DFT results

GGA-PBEsol gives a ScInN2(0 1 0) slab (Pmmn) (6.9-Å-thick slab) a calculated band gap of 1.32 eV.

r²SCAN gives rhombohedral chromium(III) chloride a calculated band gap of 2.36 eV. Experimentally, it has an optical gap of 1.76 eV (single crystal, low-temperature absorbance).

RPBE+D3 gives AlIn2GaPAs3 (Pm) a calculated band gap of 0.68 eV.

r²SCAN predicts that a wurtzite magnesium oxide(11-20) slab (P63mc) (16.5-Å-thick slab) has a calculated band gap of 3.86 eV. When bulk MgO (Fm-3m) is measured, the band gap is 7.8 eV.

LDA gives a CsKO(1 1 0) slab (F-43m) (11.7-Å-thick slab) a calculated band gap of 1.14 eV.

r²SCAN gives ZrGeTe4 (Cmc21) a calculated band gap of 0.64 eV. In experiments on it, the band gap is 0.5 eV (photoresponse onset).

HSEsol gives S (P3121) a calculated band gap of 2.70 eV. In experiments on S (native sulfur, Fddd), the band gap is 2.6 eV (approximate).

LDA gives GaAlSb2 (R3m) (remark: doubtful: the gap is so narrow that the bands may be crossed or inverted) a calculated band gap of 0.08 eV.

r²SCAN gives the (001) surface of Si (C2/m) (4.7 Å film, hydrogen-capped) a calculated band gap of 2.09 eV. Experiment gives bulk Si (phase not stated) a band gap of 1.1 eV (indirect, bulk).

GGA-PBE predicts that NbW2SiGe5 (Cm) has a calculated band gap of 0.00 eV.

GGA-PBEsol gives a diiron silicide(0 0 1) slab (I4/mmm) (8.8-Å-thick slab) a calculated band gap of 0.00 eV.

HSE06@PBE predicts that a 2D sheet of molybdenum trioxide-II (P21/m) (2 layers thick) has a calculated band gap of 3.28 eV. As measured, bulk MoO3 (orthorhombic layer structure, Pbnm, Pnma) has a band gap of 3.05 eV (298 K).

GGA-PBE predicts that rutile GeO2 (P42/mnm) has a calculated band gap of 1.25 eV. Experiment gives GeO2 (P42/mnm) a band gap of 4.68 eV (rutile, 10 K, optical absorption).

HSE06@PBE gives CsLi2I3 (Immm) a calculated band gap of 4.53 eV.

PBE+D3(BJ) gives In2PAs (P-4m2) a calculated band gap of 0.00 eV.

r²SCAN gives SnGeO4 (Cmmm) a calculated band gap of 1.83 eV.

GGA-PBEsol gives a Ti3S4(0001) slab (P63/m) (6.7-Å-thick slab) a calculated band gap of 0.00 eV.

r²SCAN predicts that InAl2P2As (Imm2) has a calculated band gap of 1.69 eV.

PBE+D3(BJ) gives a 2D sheet of HfSSe (P2/m) (2 layers thick) a calculated band gap of 0.49 eV.

GGA-PBE predicts that a (0001)-oriented surface of low quartz (silica) (7.4-Å-thick slab) has a calculated band gap of 3.56 eV. Experimentally, bulk SiO2 (α-quartz, P3121) has a band gap of 8.9 eV.

GW (G₀W₀@PBE) predicts that MgZnO2 (Cmmm) has a calculated band gap of 3.82 eV. In experiments on Mg0.5Zn0.5O (alloy), the band gap is 4.5 eV (film, metastable solid solution).

GGA-PBE predicts that a ZrHf3O8(0 1 0) slab (Cmmm) (3.5-Å-thick slab) has a calculated band gap of 0.00 eV.

HSE06@PBE predicts that an alpha-cesium bifluoride(1 0 0) slab (I4/mcm) (9.2-Å-thick slab) has a calculated band gap of 8.34 eV.

HSEsol predicts that ScGaAl2N4 (Pm) has a calculated band gap of 4.48 eV.